{"formula": "Pb3Si", "sg": "P3m1, #156", "xc": "DFT-PBE", "remark": "doubtful: it includes the strain energy of another functional's geometry", "formation energy [eV/atom]": 0.43}
{"formula": "ordered In0.5Ga0.5Se", "case": "2D form, under an in-plane biaxial strain of -0.75%", "xc": "DFT-PBE", "hole mass (harmonic mean over directions) [m_e]": 3.841, "energy relative to the unstrained cell [meV/atom]": 1.073, "mean in-plane stress, positive in tension [N/m]": -0.565}
{"formula": "NbN", "sg": "P6_3mc, #186", "xc": "DFT (LDA)", "volume [Å³/atom]": 12.7, "experiment": "NbN (Fm-3m): volume = 10.50 Å³/atom (diffraction)"}
{"formula": "Ti4TaN5", "sg": "P-6m2, #187", "xc": "PET-OMat-S (machine-learned potential)", "formation energy [eV/atom]": -1.44}
{"formula": "SnSe2", "case": "2D form", "xc": "DFT (LDA)", "hole mass (harmonic mean over directions) [m_e]": 0.332}
{"formula": "ordered LiTa0.5Nb0.5O3", "sg": "P4mm, #99", "xc": "GW (G0W0@PBEsol)", "calculated band gap [eV]": 3.51}
{"formula": "AsF5", "sg": "I4/m, #87", "case": "+1.6% biaxial strain parallel to (001)", "xc": "DFT (LDA)", "calculated band gap [eV]": 4.16}
{"formula": "Mo3Hf3C2N4", "sg": "P-3m1, #164", "xc": "SevenNet-0 (machine-learned potential)", "bulk modulus [GPa]": 248}
{"formula": "CuPbRb2Br6", "sg": "Fm-3m, #225", "xc": "DFT (LDA)", "remark": "doubtful: it includes the strain energy of another functional's geometry", "formation energy [eV/atom]": -1.30}
{"formula": "Ba2BiSbO6", "sg": "R-3", "case": "-0.8% biaxial strain in the (10-10) plane", "xc": "DFT-PBEsol", "lowest optical phonon at the zone centre (negative if imaginary) [cm⁻¹]": 51.33}
{"formula": "CsCl-type MgPd", "sg": "Pm-3m", "xc": "DFT-r2SCAN", "volume [Å³/atom]": 15.7, "experiment": "volume = 15.78 Å³/atom (diffraction)"}
{"formula": "SiSe2", "sg": "Pa-3, #205", "xc": "PBEsol+D3", "density of states within about 0.4 eV of the Fermi level [states/eV per atom]": 0.401, "energy relative to the Ibam structure [meV/atom]": 281.6}
{"formula": "hexagonal WSi2", "sg": "P6222", "xc": "DFT-HSE06", "calculated smallest direct gap [eV]": 1.165}
{"formula": "K2TeO3", "sg": "P-3, #147", "case": "-4.5% biaxial strain parallel to (0001)", "xc": "DFT-PBEsol", "lowest optical phonon at the zone centre (negative if imaginary) [cm⁻¹]": 75.79, "mean electronic relative permittivity": 3.020, "long-wavelength refractive index (mean over directions)": 1.738, "birefringence (extraordinary less ordinary index)": -0.061}
{"formula": "AlGa3In2Sb6", "sg": "P3m1, #156", "xc": "DFT-r2SCAN", "volume [Å³/atom]": 31.1}
{"formula": "Pd3Ni3GeSi2", "sg": "Pm", "case": "+3% uniaxial strain along [100]", "xc": "PET-OMat-S (machine-learned potential)", "volume [Å³/atom]": 13.3}
{"formula": "HfSiO4", "sg": "Cmmm, #65", "xc": "HSEsol", "calculated smallest direct gap [eV]": 3.391}
{"formula": "SnHfSr2O6", "sg": "I4/m, #87", "case": "uniaxially strained by -2% along [110]", "xc": "DFT-PBE", "mean electron effective mass [m_e]": 0.38}
{"formula": "Zn2Mg5O7", "sg": "R-3m, #166", "xc": "DFT-PBEsol", "formation energy [eV/atom]": -2.41}
{"formula": "Pb3Si5C4", "sg": "P3m1, #156", "xc": "DFT-PBEsol", "lattice constant a [Å]": 3.357, "lattice constant c [Å]": 20.83, "density [g/cm³]": 6.617, "mean distance to the nearest neighbour [Å]": 2.066, "shortest distance from C to its first shell of neighbours [Å]": 1.630, "longest distance from C to its first shell of neighbours [Å]": 1.847}
{"formula": "AgAuBr2", "sg": "R3m, #160", "xc": "DFT-PBEsol", "remark": "doubtful", "mean distance to the nearest neighbour [Å]": 2.613, "lattice constant c [Å]": 20.37}
{"formula": "ordered GeS0.25Se0.75", "sg": "Pm, #6", "case": "uniaxially strained by +0.5% along [001]", "xc": "rev-vdW-DF2", "energy relative to the unstrained cell [meV/atom]": 0.057, "uniaxial stress, positive in tension [GPa]": 0.247}
{"formula": "MgZn3S4", "sg": "P-43m", "case": "-1.5% biaxial strain in the (111) plane", "xc": "PET-MAD-S 1.6 (machine-learned potential)", "energy relative to the unstrained cell [meV/atom]": 3.940, "mean in-plane stress, positive in tension [GPa]": -2.133}
{"formula": "CdGeNAs", "sg": "P3m1", "xc": "PET-OMat-S (machine-learned potential)", "shear modulus (Hill average) [GPa]": 29.84, "Young's modulus (Hill average) [GPa]": 77.77, "elastic constant C11 [GPa]": 120.6, "elastic constant C12 [GPa]": 49.39, "elastic constant C13 [GPa]": 28.37, "elastic constant C33 [GPa]": 138.7}
{"formula": "ordered Mn2Ga0.5Al0.5C", "sg": "P-6m2, #187", "xc": "DFT-PBEsol", "density [g/cm³]": 6.592, "mean distance to the nearest neighbour [Å]": 2.109, "lattice constant a [Å]": 2.849, "lattice constant c [Å]": 12.20, "mean distance from the Mn site to its 3 nearest neighbours [Å]": 1.946}
{"formula": "CuNi", "sg": "Pm-3m, #221", "xc": "SevenNet-l3i5 (machine-learned potential)", "formation energy [eV/atom]": 0.05}
{"formula": "RbBr", "sg": "Fm-3m, #225", "case": "in the unit cell of KBr", "xc": "DFT-PBE", "static dielectric constant": 4.5, "experiment": "unstrained RbBr (NaCl structure, Fm-3m): static permittivity = 4.9 (298 K)"}
{"formula": "Sn4Cu", "sg": "Ccce, #68", "case": "uniaxially strained by -3% along [010]", "xc": "DFT-PBEsol", "longest distance from Sn to its first shell of neighbours [Å]": 3.339}
{"formula": "AlZnAg6", "sg": "P4/mmm, #123", "xc": "PET-OMAD-S (machine-learned potential)", "volume [Å³/atom]": 16.0}
{"formula": "ZnCdNi4O8", "sg": "F-43m", "xc": "DFT-PBEsol", "net magnetic moment [μB/atom]": 0.28}
{"formula": "ordered CdSn0.5Ge0.5As2", "sg": "C2, #5", "xc": "DFT-r2SCAN", "calculated band gap [eV]": 0.00}
{"formula": "C54-TiSi2", "case": "-0.8% biaxial strain parallel to (010)", "xc": "DFT-PBE", "lattice constant a [Å]": 4.768, "lattice constant b [Å]": 8.278, "lattice constant c [Å]": 8.488, "density [g/cm³]": 4.125, "mean distance to the nearest neighbour [Å]": 2.523, "shortest distance from Ti to its first shell of neighbours [Å]": 2.538, "experiment": "TiSi2 (Fddd): a = 4.8, b = 8.27, c = 8.55 Å (quoted from Rosenkranz and Frommeyer, on the paper's own axes); unstrained TiSi2 (orthorhombic, Fddd): density = 4.13 g/cm³ (X-ray density)"}